Simulation summary

[HSE06] ThZrGe2NbN7 (Cmm2): formation energy from the elements = -0.80 eV per atom
[HSE06] Pt3CaS4 (Pm-3n): calculated minimum direct band gap = 0.44 eV
[r²SCAN+rVV10] Na2PO3 (C2/m): atomic volume = 12.8 Å3/atom
[r²SCAN+rVV10] Cd5P2I4 (P31m): calculated minimum direct band gap = 1.69 eV
[r2SCAN] Ga2AgLiSe4 (I-4): crystal density = 4.91 g/cm³, E_hull (compound itself excluded from the hull) = -1 meV per atom, E_coh per atom = 3.33 eV per atom
[PBEsol+DMFT at 600 K] Mg2MnTi3O8 (P213), double counting: following, bands: pbesol, kelvin: 600: sensitivity of the electrical resistivity to a factor-of-ten decrease in the assumed scattering rate = 28 %, thermoelectric power factor S²σ of the paramagnetic phase at 600 K from DMFT = 1.9 μW/(cm K²), paramagnetic-state electron thermal conductivity at 600 K from dynamical mean-field theory = 1.0 W m⁻¹ K⁻¹
[the Boltzmann equation for a metal (on r²SCAN's electron-phonon coupling, with PBEsol's spin-orbit correction)] TaZrB4 (Immm): electron λ_mfp (300 K, r2SCAN, any SOC correction applied) = 13.1 nm, phonon-limited electrical resistivity at 300 K = 7.52 micro-ohm cm, line resistivity at 8 nm linewidth and 300 K (square cross-section, r2SCAN with any spin-orbit coupling correction) = 17.8 micro-ohm cm, Drude momentum relaxation time of electrons at 300 K in r2SCAN, with any spin-orbit coupling correction included = 12.9 fs, resistivity along the most resistive direction divided by that along the least resistive (r²SCAN, any spin-orbit correction included) = 1.20, minimum over directions of the phonon-limited resistivity ρ at 300 K (r2SCAN, with SOC correction if any) = 6.85 micro-ohm cm
[r²SCAN+rVV10] CaNiCo2O6 (R-3): shear elastic modulus = 71 GPa, Young's modulus of elasticity = 181 GPa
[r²SCAN+DMFT at 600 K with no U on the anions and a fixed double counting, paramagnetic, from the conductivity under 0.5 eV] SrFeCuAs2 (Cccm), double counting: fixed, bands: r2scan, kelvin: 600, wavelength: 5000: effective plasma frequency ωp from the DMFT optical spectral weight below 0.5 eV = 2.91 eV
[r²SCANh] chalcopyrite magnesium silicon phosphide: atomic volume = 20.8 Å3/atom [observed: volume = 20.65 Å³/atom (diffraction)]
[Boltzmann equation in r²SCAN] In9Cu3Se14 (P1), temperature: 300: r2SCAN direction-averaged lattice thermal conductivity κL at 300 K = 0.76 W m⁻¹ K⁻¹, r2SCAN BTE phonon thermal conductivity κph in the direction of poorest heat conduction at 300 K = 0.74 W m⁻¹ K⁻¹, anisotropy factor κ_lat(max)/κ_lat(min) at T = 300 K from the BTE with the r2SCAN meta-GGA = 1.06, average relative linewidth ⟨Γ/ω⟩ at 300 K from the r2SCAN phonon Boltzmann equation = 3.42 %, wave-like tunneling fraction of the lattice thermal conductivity at 300 K from the Boltzmann transport equation with r2SCAN = 19.92 %
[r²SCAN+U] Pb4Bi3Fe2Cr3O16 (Cm): atomic volume = 15.0 Å3/atom
[HSE06, on the structure from r²SCAN, of the electrons alone, at long wavelengths] aluminum nitride (P4_332): Δn (HSE06) = 0.000, n_HSE06 = 1.840 [observed: AlN (P63mc): refractive index = 2.15 (infrared)]
[r²SCAN+U] La7ScMo6O30 (R-3), temperature: 300: c-axis lattice thermal conductivity at 300 K from the Boltzmann transport equation with r2SCAN+U = 2.24 W m⁻¹ K⁻¹
[HSE06 with spin-orbit coupling] BiAsSe2S (R3m): relative weight of the Rashba component in the HSE06 valence-band-edge spin texture = 100 %
[r²SCAN+U] VLa2O5 (Pnma): shear elastic modulus = 52 GPa, Young's modulus of elasticity = 135 GPa
[HSE06+D3] BTe (P-3m1): magnetic moment = 0.00 μB/atom
[r²SCAN+rVV10] K10SnP4O16 (P1): magnetic moment = 0.00 μB/atom
[r2SCAN] Cu3CsSe3 (Pm-3n): spectral width of the transparent region above the lowest plasmon frequency = 0.00 eV, width of the photon-energy range with indefinite permittivity = 0.00 eV, chroma √(a*² + b*²) = 22, CIELAB L* = 33, colour coordinate a* = 17, b* (yellowness/blueness) = -14
[r2SCAN] InCoZr (P-62m), (10-10)-oriented surface: surface energy σ = 1.82 J m-2
[r2SCAN] AlCe (Pm-3m): magnetic moment = 0.00 μB/atom [observed: AlCe (Cmcm): saturation moment per atom = 0.8 μB (in a saturating field, 2 K, magnetisation at 140 kOe)]
[r2SCAN] orthorhombic lanthanum chromite, temperature: 300: relative weight of four-phonon processes in the scattering of heat-conducting phonons at 300 K (r2SCAN Boltzmann transport) = 6.0 %, phonon mean free path at 50% cumulative lattice thermal conductivity at 300 K (BTE, r2SCAN) = 44.9 nm
[Boltzmann equation in r²SCAN] phenakite-type Be2GeO4, temperature: 300: BTE-calculated mean phonon thermal conductivity κph at 300 K using the r²SCAN functional = 32.88 W m⁻¹ K⁻¹, r2SCAN BTE phonon thermal conductivity κph in the direction of poorest heat conduction at 300 K = 27.79 W m⁻¹ K⁻¹, anisotropy factor κ_lat(max)/κ_lat(min) at T = 300 K from the BTE with the r2SCAN meta-GGA = 1.55, average relative linewidth ⟨Γ/ω⟩ at 300 K from the r2SCAN phonon Boltzmann equation = 0.41 %, wave-like tunneling fraction of the lattice thermal conductivity at 300 K from the Boltzmann transport equation with r2SCAN = 1.59 %
[r2SCAN] Al2RuNi (P4/mmm), spin-orbit: if heavy: minimum over directions of the phonon-limited resistivity ρ at 300 K (r2SCAN, with SOC correction if any) = 3.84 micro-ohm cm, resistivity along the most resistive direction divided by that along the least resistive (r²SCAN, any spin-orbit correction included) = 1.18, r2SCAN Ziman electron-phonon resistivity at 77 K, SOC-corrected where applicable = 0.36 micro-ohm cm, temperature coefficient of the phonon-limited resistivity at 300 K (r2SCAN, with any spin-orbit correction) = 0.405 % per K, Drude transport lifetime τtr at T = 300 K = 51.9 fs, intraband plasma energy at the r2SCAN level = 4.82 eV